DFT results

CaBi₂ZrO₆ (space group R3) / HSE06 / cell length a 5.942 Å / cell length c 15.08 Å
lacunar spinel V₄GaSe₈ (space group F4̄3m) / r2SCAN / cell length a 10.20 Å / D_calc 5.662 g/cm3 / average nearest-neighbor distance ⟨dNN⟩ 2.421 Å / minimum distance between any two atoms 2.412 Å; vs measured: a = 10.135 Å (diffraction)
K₂Mn₃S₄ (space group P2/c) / r2SCAN (remark: not the ground state) / cell length a 7.288 Å / unit-cell parameter b 5.998 Å / cell length c 11.04 Å
SnTe (space group Pnma), substitutional Se impurity at the Te site, 6.25% Se doping / r²SCAN+rVV10 / cell length a 12.18 Å / unit-cell parameter b 4.391 Å / cell length c 4.782 Å / average bond length at the dopant site (3 nearest neighbors) 2.778 Å / relative change in mean atomic volume -0.844 %
InN, substitutional As impurity at the In site, 1 out of 24 / r2SCAN / cell length a 3.538 Å / cell length c 5.723 Å / average bond length at the dopant site (4 nearest neighbors) 1.862 Å / relative change in mean atomic volume -0.481 %
SrCa2LaIr (space group P2/m) / r2SCAN / cell length a 5.518 Å / unit-cell parameter b 5.791 Å / cell length c 5.795 Å
CaY2Au2CuIn3 (space group Cm), Pt substituting for Au, 1 in 6 / r2SCAN / cell length a 7.722 Å / unit-cell parameter b 13.36 Å / cell length c 3.865 Å / average bond length at the dopant site (9 nearest neighbors) 2.966 Å / relative change in mean atomic volume -0.523 %
In₂Ga₂Al₃P₇ (space group R3m) / r2SCAN / cell length a 3.951 Å / cell length c 68.03 Å
FeCo3B4 (space group Pm) / r2SCAN / cell length a 3.922 Å / unit-cell parameter b 3.012 Å / cell length c 5.199 Å / β angle of the conventional unit cell 90.88 °
SnS₂ (space group Fd3̄m), substitutional Mg impurity at the Sn site, 25% Mg doping / r2SCAN / cell length a 10.42 Å / average bond length at the dopant site (6 nearest neighbors) 2.607 Å / relative change in mean atomic volume -0.741 %
SrCoRuGe₂ (space group I4̄m2) / r2SCAN / cell length a 4.152 Å / cell length c 10.67 Å
Mg₂La₃In (space group C2/m) / r2SCAN / cell length a 5.591 Å / unit-cell parameter b 16.83 Å / cell length c 3.998 Å
Si₆GeSn₅ (space group Cm), substitutional Bi impurity at the Sn site (site 3 of 5), 1 out of 15 / r2SCAN / cell length a 11.62 Å / unit-cell parameter b 4.194 Å / cell length c 13.89 Å / average bond length at the dopant site (4 nearest neighbors) 2.781 Å / relative change in mean atomic volume 0.875 %
CdHfN₂ (space group P3m1) / HSE06 / cell length a 3.313 Å / cell length c 5.726 Å / D_calc 9.727 g/cm3 / average nearest-neighbor distance ⟨dNN⟩ 2.178 Å / average distance from Cd to its 4 nearest neighbors 2.292 Å
CuNO3 (space group R-3c), Si substituting for N, 1 in 8 / r2SCAN / cell length a 4.740 Å / cell length c 15.48 Å / average bond length at the dopant site (3 nearest neighbors) 1.573 Å / relative change in mean atomic volume 1.567 %
CaZr₂Zn₆ (space group P6/mmm) / r2SCAN / cell length a 7.572 Å / cell length c 3.250 Å